DFT results

When Sc2Ti2BiSb (Cmcm) is calculated with MACE-MPA-0 (machine-learned potential), the E_f is -0.56 eV/atom.
We ran optPBE-vdW on Sr4Ru2CoNiSi4 (P1) (remark: doubtful: it includes the strain energy of another functional's geometry) and found that its E_f is -0.50 eV/atom.
We ran DFT (LDA) on In4Al2N5Sb (P3m1) (remark: doubtful: it includes the strain energy of another functional's geometry) and found that its E_f is -0.50 eV/atom.
We ran DFT (LDA) on SrPbMgH6 (P3m1) and found that its E_f is -0.22 eV/atom.
We ran PET-OMAD-S (machine-learned potential) on NaHg (Pm-3m) and found that its E_f is -0.23 eV/atom. When NaHg (Cmcm) is measured, the formation enthalpy is -47.3 kJ/mol (powder, 291 K, calorimetry).
When Ca3FeNb2O9 (P-3m1) is calculated with DFT-HSE06 (remark: doubtful: it includes the strain energy of another functional's geometry), the E_f is -2.72 eV/atom.
When Cd3ZnSTeSe2 (Amm2) is calculated with DFT (LDA), the E_f is -0.49 eV/atom.
We ran RPA@PBEsol on Co2NiSn (P4/mmm) (remark: doubtful: it includes the strain energy of another functional's geometry) and found that its E_f is 0.01 eV/atom.